formula & space group & case & theory & remark & result & lab value \\
\hline
MnPSe & Pmn2$_{1}$ & - & HISS & - & average electron effective mass 0.26 m_0 & - \\
La$_{2}$W$_{4}$SiGe$_{3}$C$_{2}$ & I4mm & +1.6% uniaxial strain along [110], other dimensions held & DFT (LDA) & - & calculated electronic band gap 0.00 eV & - \\
Ca2PdAl3 & R-3m & - & DFT-PBEsol & without LO-TO splitting & ω$_{max}$(Γ) 349 cm⁻¹ & - \\
Nb2VC3 & P4/mmm & - & DFT-r2SCAN & - & density of electronic states g(E) within roughly 0.4 eV on either side of the Fermi level 0.465 states/eV per atom & - \\
Ti$_{2}$Ag$_{2}$C & R$\bar{3}$m & - & DFT-PBEsol & - & compression modulus 132 GPa & - \\
Nb$_{3}$WS$_{8}$ & C2/m & - & rVV10 & - & volume per atom 19.4 Å^3/atom & - \\
CaAu$_{2}$Ga$_{3}$ & P6/mmm & - & r2SCAN+SOC & - & enthalpy of formation -0.45 eV/atom & - \\
Co4CuAgAl2 & Cmmm & +4.5% biaxial strain in the (001) plane, other dimensions held & DFT-PBEsol & - & lowest zone-centre optic mode frequency (negative when imaginary) -44.54 cm⁻¹ & - \\
Sr$_{3}$S$_{2}$Te & P$\bar{3}$m1 & on the lattice of Ba3S2Te & DFT-r2SCAN & - & mean nearest-neighbour distance 3.284 Å; average nearest-neighbor distance at the 6-coordinate Sr site 3.317 Å & - \\
MgLaNi$_{2}$Ge$_{2}$ & P$\bar{3}$m1 & - & DFT-r2SCAN & doubtful & bulk resistivity at room temperature 58.2 μΩ·cm & - \\
Pb$_{6}$ZnS$_{2}$Se$_{5}$ & R3m & - & PET-OMAD-S (machine-learned potential) & without LO-TO splitting & ω$_{max}$(Γ) 239 cm⁻¹ & - \\
ScCo$_{2}$Pb & Fm$\bar{3}$m & - & HSE03 & doubtful & lowest zone-centre optic mode frequency (negative when imaginary) 140.4 cm⁻¹ & - \\
Co$_{6}$ZnGaSn$_{4}$ & P6/mmm & - & DFT-r2SCAN & doubtful; without LO-TO splitting & ω$_{max}$(Γ) 294 cm⁻¹ & - \\
CaLa$_{2}$TiO$_{6}$ & R$\bar{3}$ & - & DFT-PBEsol & - & volume per atom 13.4 Å^3/atom & - \\
La$_{2}$Pb$_{2}$SO$_{3}$Cl$_{2}$ & Pm & - & DFT-HSE06 & - & average distance d$_{avg}$ from O to the 4 nearest atoms 2.450 Å; average distance d$_{avg}$ from S to the 4 nearest atoms 2.809 Å & - \\
RuAgZnSn & F$\bar{4}$3m & - & MACE-MPA-0 (machine-learned potential) & - & modulus of rigidity (Hill average) 22.43 GPa; polycrystalline Young's modulus (Hill) 63.18 GPa; elastic constant C$_{11}$ 125.3 GPa; elastic constant C$_{12}$ 110.3 GPa; elastic constant C$_{44}$ 44.86 GPa; ν$_{H}$ 0.409 & - \\
Ga$_{2}$At$_{3}$ & I4$_{1}$/amd & -1.5% biaxial strain in the (110) plane & DFT (LDA) & - & volume per atom 34.2 Å^3/atom & - \\
tetragonal zircon BiVO$_{4}$ & - & +2.25% biaxial strain in the (001) plane & DFT-HSE06 & without LO-TO splitting & ω$_{max}$(Γ) 887 cm⁻¹ & unstrained BiVO4 (I41/amd): highest zone-centre phonon = 858 cm⁻¹ (Raman) \\
Nb2V3Al & R-3m & - & vdW-DF3-opt2 & - & density of electronic states g(E) within roughly 0.2 eV on either side of the Fermi level 1.030 states/eV per atom & - \\
C15 YbCo$_{2}$ & - & +2% biaxial strain in the (001) plane & DFT-r2SCAN & - & lowest zone-centre optic mode frequency (negative when imaginary) 115.3 cm⁻¹ & - \\
Ag$_{2}$InBiCl$_{6}$ & R3 & - & DFT-r2SCAN & without LO-TO splitting & ω$_{max}$(Γ) 251 cm⁻¹ & - \\
W2IrRu & Cmmm & - & DFT-HSE06 & - & density of electronic states g(E) within roughly 0.2 eV on either side of the Fermi level 0.588 states/eV per atom & - \\
ZrGa$_{2}$Ge & P4/mmm & - & DFT-PBEsol & - & compression modulus 105 GPa & - \\
Be$_{4}$Se$_{3}$O & P$\bar{4}$3m & - & DFT (LDA) & - & average electron effective mass 0.39 m_0 & - \\